Calculated properties

SrH12O6Cl2 (P321, no. 150), substitutional tellurium impurity at the chlorine site, site fraction 1/4; hybrid DFT (HSE06) (remark: doubtful: two programs disagree under PBEsol); lattice constant c: 4.198 Å
AuAsSe (Pca21); HSE06+D3 (remark: doubtful: two programs disagree under rev-vdW-DF2); lattice constant c: 8.119 Å
Na2PdH4 (I4/mmm, no. 139), substitutional iron impurity at the palladium site, site fraction 1/4; DFT (r2SCAN) (remark: doubtful); lattice constant c: 6.449 Å; change in volume per atom: -0.375 %
strontium peroxide (SrO2) (Cmcm, no. 63), substitutional lutetium impurity at the strontium site, site fraction 1/12; DFT (r2SCAN); lattice constant c: 4.838 Å; mean distance from the doped site to its 8 nearest neighbours: 2.352 Å; change in volume per atom: -2.130 %
GeS2O8 (C2/m, no. 12), substitutional phosphorus impurity at the oxygen site (site 2 of 3), site fraction 1/24; r2SCAN+D3(BJ); lattice constant c: 4.447 Å; mean distance from the doped site to its nearest neighbour: 1.961 Å; change in volume per atom: 6.995 %
Ba2Pt4Ga3Sb (C222); DFT (r2SCAN); lattice constant c: 10.23 Å
YbCuAs2 (P4/nmm, no. 129); DFT (r2SCAN); lattice constant c: 9.744 Å; vs measured: a = 3.841, c = 9.729 Å (ZrCuSi2 type, 20 K, neutron powder diffraction)
Na2PdSe2 (Cmc21, no. 36), substitutional chlorine impurity at the selenium site (site 2 of 2), 12.5% Cl doping; DFT (r2SCAN) (remark: doubtful); lattice constant c: 11.35 Å
HfPdTe4 (P-3m1), P substituting for Te (next to 3 Pd), 1 in 16; r2SCAN+rVV10 (remark: doubtful); lattice constant c: 12.13 Å
La2Rh3PdGa4 (C222, no. 21); DFT (PBEsol); lattice constant c: 10.27 Å
Pt2CuAl3 (P-4m2, no. 115), substitutional lead impurity at the platinum site, site fraction 1/8; DFT (r2SCAN); lattice constant c: 6.010 Å; mean distance from the doped site to its 8 nearest neighbours: 2.867 Å; change in volume per atom: 4.083 %
BaMgAg2V2O8 (P-3, no. 147), substitutional zirconium impurity at the vanadium site, 25% Zr doping; DFT (r2SCAN); lattice constant c: 7.236 Å; mean distance from the doped site to its 4 nearest neighbours: 1.966 Å; change in volume per atom: 2.444 %
Bi6O8S (R-3, no. 148), substitutional germanium impurity at the bismuth site, 16.7% Ge doping; DFT (PBEsol) (remark: doubtful); lattice constant c: 19.87 Å
zinc hexafluorotitanate (ZnTiF6) (R-3, no. 148), substitutional cadmium impurity at the zinc site, site fraction 1/4; DFT (r2SCAN); lattice constant c: 13.74 Å; mean distance from the doped site to its 6 nearest neighbours: 2.186 Å; change in volume per atom: 2.578 %
CaC12 (P6/mmm, no. 191); r2SCAN+D3(BJ) (remark: doubtful); lattice constant c: 7.664 Å; mean spacing of the layers: 7.664 Å
Pb7SSe4Te2 (Fmm2); DFT (r2SCAN); lattice constant c: 44.13 Å
CsPO2H2 (Pnma); hybrid DFT (HSE06) (remark: doubtful: two programs disagree under PBEsol); lattice constant c: 8.109 Å; vs measured: a = 8.378, b = 6.627, c = 7.917 Å (298 K, diffraction, on the paper's own axes)
RbTe (P-62m, no. 189), substitutional phosphorus impurity at the tellurium site (site 2 of 2), site fraction 1/18; DFT (r2SCAN) (remark: doubtful: the cells may differ in a second way, such as a distortion that only some of them made, so their differences needn't come from the stated change); lattice constant c: 6.505 Å; change in volume per atom: -1.817 %
ordered In0.6Ga0.4As0.4Sb0.6 (R3m, no. 160), substitutional tellurium impurity at the arsenic site (next to 4 In), site fraction 1/8; DFT (r2SCAN) (remark: doubtful: two programs disagree under PBEsol); lattice constant c: 53.93 Å
CuCoCl3I (P1, no. 1); DFT (PBEsol); lattice constant c: 6.244 Å; density: 3.642 g/cm³; mean distance to the nearest neighbour: 2.242 Å; mean distance from I to its 2 nearest neighbours: 2.514 Å
KAgSiF6 (P312); DFT (r2SCAN) (remark: doubtful); lattice constant c: 5.007 Å
1T-platinum disulfide (P-3m1, no. 164); rev-vdW-DF2 (remark: doubtful: the k-mesh, or the interpolation on it, may be too coarse); lattice constant c: 5.007 Å; vs measured: a = 3.55, c = 5.03 Å (CdI2 type (C6))
anatase (titanium dioxide), substitutional phosphorus impurity at the oxygen site, site fraction 1/20; hybrid DFT (HSE06); lattice constant c: 9.715 Å; mean distance from the doped site to its 3 nearest neighbours: 2.355 Å; change in volume per atom: 5.264 %
chalcopyrite-type CuPN2, substitutional germanium impurity at the nitrogen site, 25% Ge doping; DFT (r2SCAN); lattice constant c: 7.871 Å; mean distance from the doped site to its 2 nearest neighbours: 2.338 Å; change in volume per atom: 27.94 %